DFT results

crystal & symmetry & system & theory & remark & result & expt. \\
\hline
HfPtS$_4$ & P2/m & -1.5% biaxial strain in the (100) plane & r²SCAN+D3(BJ) & - & lattice constant a 5.851 Å; lattice constant b 3.535 Å; lattice constant c 5.838 Å; density 6.904 g/cm³; mean distance to the nearest neighbour 2.431 Å; shortest distance from Hf to its first shell of neighbours 2.517 Å & - \\
TaMoN & P4/nmm & - & MACE-MPA-0 (machine-learned potential) & - & volume 12.3 Å³/atom & volume 12.34 Å³/atom (diffraction) \\
ordered Na$_{0.5}$Li$_{0.5}$FeSb & P4mm & - & MACE-MPA-0 (machine-learned potential) & - & shear modulus (Hill average) 9.47 GPa; Young's modulus (Hill average) 26.21 GPa; elastic constant C11 46.63 GPa; elastic constant C12 40.87 GPa; elastic constant C13 29.14 GPa; elastic constant C33 49.28 GPa & - \\
ordered Sc$_{0.5}$Al$_{0.5}$N & P4/mmm & +4.5% shear strain between [100] and [001] & optB86b-vdW & - & hole mass (harmonic mean over directions) 0.323 m_e; energy relative to the unstrained cell 12.76 meV/atom; shear stress 9.019 GPa & - \\
CaMgCd$_2$Cl$_8$ & P2/m & - & PBE+D3(BJ) & - & computed band gap 3.82 eV & - \\
Pt$_3$NiGeSi$_3$ & Pm & - & RPBE & doubtful: it includes the strain energy of another functional's geometry & formation energy -0.49 eV/atom & - \\
V8Cr2O15F5 & Amm2 & - & r²SCAN & - & largest spin moment on one atom 2.870 μB & - \\
ordered GaTe$_{0.25}$Se$_{0.25}$S$_{0.5}$ & P3m1 & - & LDA & - & formation energy -0.53 eV/atom & - \\
Cs$_2$LiInCl$_6$ & R-3m & +1.6% biaxial strain in the (0001) plane, other dimensions held & PET-OMAD-S+D3(BJ) (machine-learned potential) & - & energy relative to the unstrained cell 2.164 meV/atom; mean in-plane stress, positive in tension 0.800 GPa & - \\
ordered In$_{1.5}$Ga$_{0.5}$O$_3$ & R3 & - & GGA-PBE & - & formation energy -1.55 eV/atom & - \\
magnesium orthogermanate & P-3m1 & +1% biaxial strain in the (0001) plane & GGA-PBE & - & energy relative to the unstrained cell 1.220 meV/atom; mean in-plane stress, positive in tension 2.027 GPa & - \\
Ga3PSb2 & P3m1 & +2% uniaxial strain along [11-20] & GGA-PBEsol & - & density of states within about 0.2 eV of the Fermi level 0.047 states/eV per atom; energy relative to the unstrained cell 2.499 meV/atom; uniaxial stress, positive in tension 1.642 GPa & - \\
CdI2-type hafnium diselenide & - & -2% biaxial strain in the (0001) plane & PBE+D3(BJ) & - & volume 23.4 Å³/atom & - \\
IrAl$_3$ & Pm-3m & - & GGA-PBEsol & doubtful & energy relative to the Pmm2 structure -34.76 meV/atom & - \\
TaReS$_4$ & P-6m2 & - & rev-vdW-DF2 & - & volume 18.5 Å³/atom & - \\
Pb$_2$OF$_5$ & C2/m & - & LDA & - & computed band gap 0.73 eV & - \\
ZnSnO2 & Imma & - & PBE+D3(BJ) & - & electron effective mass 0.24 m_e & - \\
ordered Hf$_{0.5}$Zr$_{0.5}$NbN$_2$ & Pmm2 & +1% biaxial strain in the (001) plane & GGA-PBEsol & - & computed band gap 0.00 eV & - \\
ordered In$_{0.75}$Al$_{0.25}$P & P-4m2 & - & GGA-PBEsol & - & volume 24.0 Å³/atom & - \\
zirconium diselenide & P-3m1 & - & r²SCAN+rVV10 & - & shear modulus (Hill average) 23.87 GPa; Young's modulus (Hill average) 58.10 GPa; elastic constant C11 118.1 GPa; elastic constant C12 24.50 GPa; elastic constant C13 8.88 GPa & - \\
GaAlNP & P3m1 & - & SevenNet-0 (machine-learned potential) & - & volume 15.1 Å³/atom & - \\
PdAuSn$_8$ & C222 & - & rSCAN & doubtful & density of states within about 0.2 eV of the Fermi level 0.383 states/eV per atom & - \\
ScCu$_2$InO$_4$ & C2/m & -0.75% biaxial strain in the (001) plane & r²SCAN+D3(BJ) & - & computed band gap 1.52 eV & - \\
Pb8SSe5Te2 & Pm & - & r²SCAN & doubtful & hole mass (harmonic mean over directions) 0.184 m_e & - \\